First-principles data

crystal, symmetry, case, method, remark, result, observed
YCrFeCoC, "Pmmm, No. 47", (001) in-plane biaxial strain of -3%, DFT-HSE06, -, calculated bandgap 0.00 eV, -
PbSnS2, "Amm2, No. 38", (001) in-plane biaxial strain of -1%, TASK, -, average electron effective mass 0.23 mₑ, -
C20H28I2O4, "P21/c, No. 14", -, HSE06+D3(BJ), -, calculated bandgap 4.72 eV, -
Eu2STe, P4/mmm, +1% uniaxial strain along [100], DFT-r2SCAN, "doubtful: the average over energy may be far from the value at the Fermi level itself, and can even change the other way", DOS within ~0.2 eV of E_F 1.731 states/eV per atom, -
Cr3Fe3Ge2, R32, -, PET-OMat-S (machine-learned potential), -, average volume per atom 11.9 A^3/atom, -
cadmium orthogermanate, "I-42d, No. 122", -, DFT-PBEsol, -, average volume per atom 14.4 A^3/atom, Cd2GeO4 (Pnma): volume = 13.54 Å³/atom (diffraction)
sodium monoxide, "P63/mmc, No. 194", -, r2SCAN+rVV10, doubtful: it includes the strain energy of another functional's geometry, structural energy difference relative to the R-3m form 98.58 meV/atom, -
dipotassium hexaiodoplatinate, "P4/mnc, No. 128", -, HSE06@PBE, -, calculated smallest direct gap 1.432 eV, optical gap = 1.36 eV (powder)
In4GaAlN6, "P3, No. 143", -, LAK, -, harmonic mean of the directional hole effective masses 0.350 mₑ, -
TiSHCl, R3m, -, DSH, -, calculated smallest direct gap 2.662 eV; median optical transition energy E_med 5.688 eV, -
LaZrNbO6, "P-31c, No. 163", -, DFT-r2SCAN, -, average volume per atom 14.4 A^3/atom, -
wurtzite indium monoantimonide, "P63mc, No. 186", -, HSE12s, -, average volume per atom 34.9 A^3/atom, InSb (F-43m): volume = 34.12 Å³/atom (diffraction)
Li2PbSnS2Se2, P-42m, P2 order with 67% unlike pairs, DFT-HSE06, -, total-energy difference E − E(ordered C2) 10.63 meV/atom, -
cadmium(II) telluride, -, +4.5% shear deformation between [001] and [110], MS0, -, calculated bandgap 0.83 eV, unstrained CdTe (F-43m): band gap = 1.5 eV (bulk)
Hg3Zn5S7Se, "P3m1, No. 156", -, DFT-HSE06, -, calculated bandgap 1.39 eV, -
plutonium, "Fm-3m, No. 225", -, OFR2, not the ground state, magnetization M 4.06 μB per atom, -